Calculated properties

cesium hexachloroplatinate (Cs2PtCl6) (space group Fm-3m, #225) by HSEsol → calculated smallest direct gap 3.430 eV; vs measured: optical gap 2.16 eV (powder)
InSbSe3 (space group R3m) by HSE06@PBE → calculated smallest direct gap 0.644 eV; vs measured: InSbSe3 (Pnma): band gap 0.92 eV (optical measurement)
O6Sn5Zn (space group Cm, #8) by HSE06@PBE → calculated smallest direct gap 2.393 eV
Ge6PbSi5 (space group P-4m2, #115) by GFN1-xTB (tight binding) → calculated smallest direct gap 0.294 eV